{"compound": "Ga3AlAs3Bi", "space_group": "Amm2", "method": "PET-OMAD-S+D3(BJ) (machine-learned potential)", "K0 [GPa]": 61}
{"compound": "Cd2HgSe3", "space_group": "P3m1", "method": "PET-OMat-S+D3(BJ) (machine-learned potential)", "K0 [GPa]": 49}
{"compound": "cubic Li3Bi", "space_group": "Fm-3m", "method": "SevenNet-0 (machine-learned potential)", "K0 [GPa]": 29}
{"compound": "WS3", "space_group": "Pm-3m", "method": "PET-MAD-S 1.6 (machine-learned potential)", "K0 [GPa]": 120}
{"compound": "SrCaNb2O6", "space_group": "Imm2", "method": "SevenNet-l3i5 (machine-learned potential)", "K0 [GPa]": 164}
{"compound": "Ce2LaO3", "space_group": "P-3m1", "method": "GGA-PBEsol", "K0 [GPa]": 155}
{"compound": "Pd3Ru", "space_group": "Pm-3m", "method": "GGA-PBEsol", "K0 [GPa]": 238}
{"compound": "MgHgSe2", "space_group": "P3m1", "method": "LDA", "K0 [GPa]": 53}
{"compound": "TaVN2", "space_group": "P3m1", "method": "PET-OMat-S (machine-learned potential)", "K0 [GPa]": 222}
{"compound": "Pd2SeTe", "space_group": "P-6m2", "method": "PET-OMAD-S (machine-learned potential)", "K0 [GPa]": 119}
{"compound": "Sb2SeTe2", "space_group": "R3m", "method": "LDA", "K0 [GPa]": 51, "experimental value": "Sb2SeTe2 (R-3m): bulk modulus = 44 GPa (powder, high-pressure X-ray diffraction)"}
{"compound": "Co2CrGa Heusler alloy", "method": "MACE-MPA-0 (machine-learned potential)", "K0 [GPa]": 173}
{"compound": "Li2CdSnSi2", "space_group": "R3m", "method": "MACE-MPA-0 (machine-learned potential)", "K0 [GPa]": 46}
{"compound": "hexagonal ZnS", "method": "AM05", "K0 [GPa]": 75, "experimental value": "bulk modulus = 80 GPa (energy-dispersive x-ray diffraction in a diamond anvil cell)"}
{"compound": "In3ScAl2N6", "space_group": "Cm", "method": "PET-OMAD-S (machine-learned potential)", "K0 [GPa]": 150}
{"compound": "Cd2SSe", "space_group": "R3m", "method": "SevenNet-0 (machine-learned potential)", "K0 [GPa]": 47}
{"compound": "CuAu-ordered InGaP2", "space_group": "P-4m2", "method": "GGA-PBE", "K0 [GPa]": 66}
{"compound": "ScCo6AsP3", "space_group": "P-6m2", "method": "MACE-MPA-0 (machine-learned potential)", "K0 [GPa]": 197}
{"compound": "YSc2InAs4", "space_group": "I4/mmm", "method": "GGA-PBEsol", "K0 [GPa]": 82}
{"compound": "Be3CdO4", "space_group": "I-42m", "method": "GGA-PBE", "K0 [GPa]": 167}
{"compound": "omega-phase Ti", "method": "GGA-PBE", "K0 [GPa]": 112, "experimental value": "bulk modulus = 111 GPa (polycrystal, resonant ultrasound)"}
{"compound": "fluorite-type PtSn2", "space_group": "Fm-3m", "method": "LDA", "K0 [GPa]": 119}
{"compound": "Mn3Co6Ga2Si", "space_group": "I4/mmm", "method": "MACE-MPA-0 (machine-learned potential)", "K0 [GPa]": 180}
{"compound": "NiSi2", "space_group": "Fm-3m", "method": "GGA-PBE", "K0 [GPa]": 144}